Computed values

When ZnS (F-43m) is measured, the highest zone-centre phonon is 277 cm⁻¹ (Raman scattering at room temperature). PBE gives zinc-blende ZnS (F-43m) (remark: without LO-TO splitting) a highest optical phonon frequency at Γ of 260 cm-1. GFN1-xTB (tight binding) predicts that Ga4InP4As (R3m) (remark: without LO-TO splitting) has a highest optical phonon frequency at Γ of 370 cm-1. LDA gives HgCd2S2Se (P3m1) (remark: without LO-TO splitting) a highest optical phonon frequency at Γ of 300 cm-1. SevenNet-l3i5 (machine-learned potential) gives lithium magnesium germanate (Li2MgGeO4) (C2/m) (remark: without LO-TO splitting) a highest optical phonon frequency at Γ of 596 cm-1. LDA gives theta-CuGa2 (P4/mmm) (remark: without LO-TO splitting) a highest optical phonon frequency at Γ of 255 cm-1. Experimentally, InN (F-43m) has a highest zone-centre phonon of 457 cm⁻¹ (film, Raman scattering). SevenNet-l3i5+D3(BJ) (machine-learned potential) gives wurtzite indium mononitride (remark: without LO-TO splitting) a highest optical phonon frequency at Γ of 567 cm-1. PBEsol predicts that SnGe2SiO8 (P2/m) (+0.5% biaxial strain in the (001) plane) (remark: without LO-TO splitting) has a highest optical phonon frequency at Γ of 841 cm-1. SevenNet-0 (machine-learned potential) gives GaAlNP (P-6m2) (remark: without LO-TO splitting) a highest optical phonon frequency at Γ of 512 cm-1.